{"formula": "Cu6Sn5", "sg": "C2/c", "xc": "r2SCAN0", "formation energy from the elements [eV atom⁻¹]": 0.01, "experimental value": "formation enthalpy = -77.4 kJ/mol, or -0.07293 eV/atom (η', 298 K)"}
{"formula": "AuSi3Sr", "sg": "I4mm", "xc": "AM05", "formation energy from the elements [eV atom⁻¹]": -0.44}
{"formula": "Ni2VGa", "sg": "Fm-3m", "xc": "vdW-DF-cx", "formation energy from the elements [eV atom⁻¹]": -0.31}
{"formula": "L12 FePd3", "xc": "MS2", "formation energy from the elements [eV atom⁻¹]": -0.13, "experimental value": "formation enthalpy = -63.99 kJ/mol (high-temperature direct synthesis calorimetry)"}
{"formula": "ZrSi2", "sg": "Cmcm", "xc": "DFT (r2SCAN)", "formation energy from the elements [eV atom⁻¹]": -0.66, "experimental value": "formation enthalpy = -162 kJ/mol"}
{"formula": "F3In", "sg": "R-3c", "xc": "DFT (r2SCAN)", "formation energy from the elements [eV atom⁻¹]": -2.80, "experimental value": "formation enthalpy = -1189.9 kJ/mol, or -3.0831 eV/atom (298 K)"}
{"formula": "T′-phase CuNd2O4", "xc": "revTPSS", "formation energy from the elements [eV atom⁻¹]": -2.59}
{"formula": "ilmenite NiO3Ti", "xc": "PBE+U", "formation energy from the elements [eV atom⁻¹]": -2.52, "experimental value": "formation enthalpy = -1202 kJ/mol (298 K, Kubaschewski's thermochemical tables)"}
{"formula": "alpha-Bi2O5Se", "xc": "hybrid DFT (HSE06)", "formation energy from the elements [eV atom⁻¹]": -1.06, "experimental value": "formation enthalpy = -902.5 kJ/mol, or -1.169 eV/atom (298.15 K, determinations scatter widely, none recommended, solution calorimetry)"}
{"formula": "Ag2O2Pd", "sg": "Immm", "xc": "r2SCAN+rVV10", "formation energy from the elements [eV atom⁻¹]": -0.34}
{"formula": "scheelite-type BaMoO4", "xc": "DFT-PBE", "formation energy from the elements [eV atom⁻¹]": -2.58, "experimental value": "formation enthalpy = -1548 kJ/mol (scheelite, tetragonal, powder, 298.15 K, solution calorimetry)"}
{"formula": "rock-salt PbSe", "sg": "Fm-3m", "xc": "BLYP", "formation energy from the elements [eV atom⁻¹]": -0.61, "experimental value": "formation enthalpy = -23.8 kcal/mol (NaCl type, 298 K)"}
{"formula": "KLuW2O8", "sg": "C2/c", "xc": "vdW-DF-cx", "formation energy from the elements [eV atom⁻¹]": -2.64}
{"formula": "carlinite (STl2)", "xc": "rVV10", "formation energy from the elements [eV atom⁻¹]": -0.37, "experimental value": "STl2 (anti-CdI2 type): formation enthalpy = -97 kJ/mol"}
{"formula": "P2Se6Sn2", "sg": "P21/c", "xc": "DFT (r2SCAN)", "remark": "it relaxed far from the starting structure", "formation energy from the elements [eV atom⁻¹]": -0.29}
{"formula": "ClHg", "sg": "I4/mmm", "xc": "revPBE", "remark": "it relaxed far from the starting structure", "formation energy from the elements [eV atom⁻¹]": -0.50, "experimental value": "formation enthalpy = -265.2 kJ/mol for Hg2Cl2 (compiled standard thermodynamic table)"}